DFT results

BiNbO4 [No. 65], 4 GPa | PBEsol+SOC | V/N: 13.7 Å3/atom [experiment: BiNbO4 (P-1) at ambient pressure: volume 13.55 Å³/atom (diffraction)]
CdInAlO4 [No. 74], ε_biax = -2.4% in the (001) plane | PBE | a-axis length: 5.949 Å | unit-cell parameter b: 6.279 Å | cell parameter along the c axis: 9.234 Å | theoretical density: 6.128 g/cm^3 | mean nearest-neighbour (NN) spacing: 2.022 Å | shortest O–X distance (X in the first shell): 1.958 Å
zinc-blende ZnSe [No. 216], ε_biax = +1% in the (111) plane | Stillinger-Weber (force field) | total energy per atom referenced to zero strain: 1.608 meV per atom | average in-plane stress (tensile positive): 1.163 GPa
MgCd2Zn3O6 [No. 8] | PBEsol | shortest Cd–X distance (X in the first shell): 2.156 Å | longest Cd bond length in the first coordination shell: 2.191 Å
Ti7CrN8 [No. 164] | PBE | total magnetic moment per atom: 0.11 μB/atom
InGa2Al2P5 [Cm] | PBE | enthalpy of formation: -0.46 eV/atom
CaCu5-type LaNi5 [No. 191] | PBE | a-axis length: 5.000 Å | cell parameter along the c axis: 3.983 Å | theoretical density: 8.328 g/cm^3 | mean nearest-neighbour (NN) spacing: 2.531 Å [experiment: a = 5.017, c = 3.986 Å (polycrystal), density 8.27 g/cm³ (CaCu5 type, calculated from unit cell)]
PbVB3O7 [No. 67] | PBE+U | total magnetic moment per atom: 0.00 μB/atom
ilmenite-type ZnSnO3 | HSE06@PBE | calculated Eg (direct): 3.119 eV [experiment: band gap 3.7 eV (powder, optical absorption)]
TaWMo2 [P2/m] | RPBE (remark: without LO-TO splitting) | ω_max(Γ): 231 cm⁻¹
Ga8SeS7 [P3m1], at 1 GPa | PBE+D3(BJ) | volume strain εV: -2.816 %
luzonite Ga0.75Al0.25As [No. 215], ε_biax = +2.4% in the (001) plane | HSE06+D3(BJ)-ATM | calculated energy band gap: 1.26 eV [experiment: Ga0.75Al0.25As (alloy, F-43m): band gap 1.81 eV (film, 300 K, direct, reflectivity)]
NbWGeSi3 [Amm2], +3.6% biaxial strain in the (100) plane, other dimensions held | PBEsol | mean nearest-neighbour (NN) spacing: 2.676 Å | shortest Nb–X distance (X in the first shell): 2.669 Å | longest Nb bond length in the first coordination shell: 2.804 Å
PdPt3Ge2Si2 [No. 6] | MACE-MPA-0 (machine-learned potential) | K0: 154 GPa
ZrTi3TaN5 [No. 107] | PBE | theoretical density: 7.747 g/cm^3 | mean nearest-neighbour (NN) spacing: 2.116 Å | a-axis length: 3.092 Å | cell parameter along the c axis: 21.78 Å | average distance from the Ta site to its 6 nearest neighbors: 2.199 Å
La2AlLuO6 [No. 6] | SevenNet-0 (machine-learned potential) | K0: 98 GPa